[PBEsol+SOC] Fe2 P2 Sr1 (I4/mmm), (101) face, slab thickness = 3.6 Å: electron work function = 4.47 eV
[optPBE-vdW] trirutile-type NiTa2O6: maximum local spin moment = 1.562 Bohr magnetons [lab value: ordered moment 1.93 μB (for Ni, at 2 K, by neutron diffraction, on a powder)]
[r²SCAN] La6GeAs3S2 (P-1), Si substituting for As (site 2 of 2), 1 in 9: cell parameter a = 4.335 Å, cell parameter along the b axis = 8.672 Å, cell length c = 9.677 Å, mean dopant-site bond length (CN = 6) = 3.047 Å, per-atom volume change ΔV/V0 = 0.330 %
[PBEsol] CaNbBi2O8 (Cmmm): formation energy = -1.84 eV/atom
[PBEsol] As6 Ga7 P1 (Cm), neutral Ga vacancy (site 2 of 7), cell size N_atoms = 28 (remark: doubtful: it relaxed to a cell whose proportions differ from the given one's by over 8%): calculated widest DOS gap near the Fermi level EF = 0.555 eV, calculated gap between the highest occupied and lowest unoccupied levels = 0.000 eV
[r²SCAN] Al3 Ga3 N5 P1 (Cm), O substituting for N (site 1 of 5), 1 of 15 replaced: energy of substitution = -0.79 eV
[PBEsol] Ca1 Ge1 Li2 (Fm-3m), (110) face, slab thickness = 13.9 Å: electronic DOS in a window of about ±0.2 eV centered on the Fermi energy = 0.144 states/eV per atom
[PBEsol] O3 Pd1 Te1 (P21/m) (remark: doubtful: it includes the strain energy of another functional's geometry): formation energy = -0.66 eV/atom